Calculated properties

Ta2N (P-31m, #162), molybdenum at the tantalum position (Mo_Ta), 1 in 18
functional: HSE06
substitution energy: 1.16 eV

Nb3In (Pm-3n), Ta substituting for Nb, 1 in 24
functional: HSE06
remark: doubtful: the cells may differ in a second way, such as a distortion that only some of them made, so their differences needn't come from the stated change
substitution energy: -0.16 eV

Sr2Rh4AgSn3 (P-4m2, #115), neutral argon interstitial (Ar_i), 30-atom cell
functional: HISS
density of states within about 0.4 eV of the Fermi level: 0.318 states/eV per atom

Sb4AsPTeS3 (Cm)
functional: r2SCAN+D4
remark: doubtful: it includes the strain energy of another functional's geometry
formation energy: -0.18 eV per atom

tolovkite (IrSbS)
functional: HISS
theoretical band gap: 2.60 eV

ordered Hg2NI0.5Cl0.5 (P63/mmc, #194)
functional: r2SCAN
theoretical band gap: 1.26 eV

Cu2HPS4 (P1)
functional: LDA
mean electron effective mass: 0.50 electron masses

Sc3Ni2In4 (P-6, #174), cadmium at the indium position (Cd_In) (11-fold site), 1 in 12
functional: PBEsol
density of states within about 0.4 eV of the Fermi level: 0.453 states/eV per atom

TiMo2TaS8 (P-6m2)
functional: HSE06
remark: doubtful: it includes the strain energy of another functional's geometry
formation energy: -1.07 eV per atom

Al2SiSe (I-42d), P substituting for Si, 1 in 8
functional: PBEsol
substitution energy: -0.67 eV

orthorhombic YFeO3(1 0 0) surface (Pnma, #62), 5.5 Å film
functional: PBEsol
work function: 4.13 eV

La2ScPt4Al3 (C222, #21), mercury at the aluminum position (Hg_Al) (4-fold site), 1 in 9
functional: r2SCAN
density of states within about 0.4 eV of the Fermi level: 0.700 states/eV per atom

AgCu3Al6 (P3m1), Pd substituting for Cu (site 1 of 3), 1 in 12
functional: r2SCAN
density of states within about 0.4 eV of the Fermi level: 0.242 states/eV per atom

Rh3Sn (Pm-3m, #221)
functional: WC+SOC
density of states within about 0.4 eV of the Fermi level: 1.119 states/eV per atom

NbVB (I4/mmm, #139), neutral vacancy on the niobium sublattice (v_Nb), 30-atom cell
functional: PBEsol
density of states within about 0.4 eV of the Fermi level: 0.513 states/eV per atom

HfZrAl4 (F-43m), neutral Hf vacancy, 24-atom cell
functional: r2SCAN
mean outward shift of the defect site's first shell of neighbours: 0.016 Å
largest shift of a host atom: 0.066 Å

MgZr3Rh4 (R-3m, #166)
functional: HSE06
theoretical band gap: 0.00 eV

ordered Mg0.25Zn0.75S0.625Se0.375 (P3m1, #156), lithium at the zinc position (Li_Zn) (site 3 of 6), 1 in 18
functional: PBEsol
substitution energy: 0.26 eV

CoNi2Zn (P4/mmm)
functional: PBEsol
net magnetic moment: 0.61 μB per atom

Ba2IrCuS4O2 (C2/m, #12)
functional: LDA
remark: doubtful
density of states within about 0.4 eV of the Fermi level: 0.692 states/eV per atom

CoTe (P4/nmm), Ga substituting for Co, 1 in 16
functional: rVV10
substitution energy: 0.26 eV

MgVO3 (Cmcm, #63), manganese at the magnesium position (Mn_Mg), 1 in 6
functional: r2SCAN
theoretical widest gap near the Fermi level: 1.784 eV
theoretical gap between filled and empty levels: 1.784 eV

TaNbN (P-3m1, #164), zirconium at the niobium position (Zr_Nb), 1 in 8
functional: PET-OMat-S (machine-learned potential)
substitution energy: -0.76 eV

HfZrV4 (F-43m), Ti substituting for Hf, 1 in 4
functional: LDA
remark: doubtful: it includes the strain energy of another functional's geometry
substitution energy: 0.22 eV

VS2N3Cl2 (P-1), neutral N vacancy (next to 1 S and 1 V), 32-atom cell
functional: r2SCAN+D3(BJ)
theoretical widest gap near the Fermi level: 0.678 eV
theoretical gap between filled and empty levels: 0.678 eV

GaAlNP (Pmn21, #31), neutral aluminum self-interstitial (Al_i), 32-atom cell, from the pure elements
functional: MS-B86bl
remark: doubtful: it includes the strain energy of another functional's geometry
formation energy: 2.88 eV

Ba2In2O5 (Ima2, #46)
functional: PBE0
theoretical widest gap near the Fermi level: 2.986 eV
theoretical gap between filled and empty levels: 2.986 eV
lab value: optical gap = 2.94 eV (at an unstated temperature, by diffuse reflectance spectroscopy, on a polycrystal)

ordered Mg0.25Cd0.25Zn0.5Te(11-20) surface (R3m, #160), 11.0 Å film
functional: HSE06
ionization potential: 5.84 eV

ordered Zr6Al0.5Ga0.5O (R-3, #148)
functional: PBEsol
theoretical band gap: 0.00 eV

MnAu3 (P63/mmc), (0001) surface, 7.0 Å film
functional: PBEsol
remark: not the ground state
net magnetic moment: 1.18 μB per atom

Ti3CrRu4(1 1 0) surface (P4/mmm, #123), 8.6 Å film
functional: PBEsol
density of states within about 0.2 eV of the Fermi level: 0.994 states/eV per atom
spin polarisation near the Fermi level: 20.79 %
largest spin moment on one atom: 1.932 μB

RuCoNi (C2/m, #12)
functional: PBEsol
formation energy: 0.13 eV per atom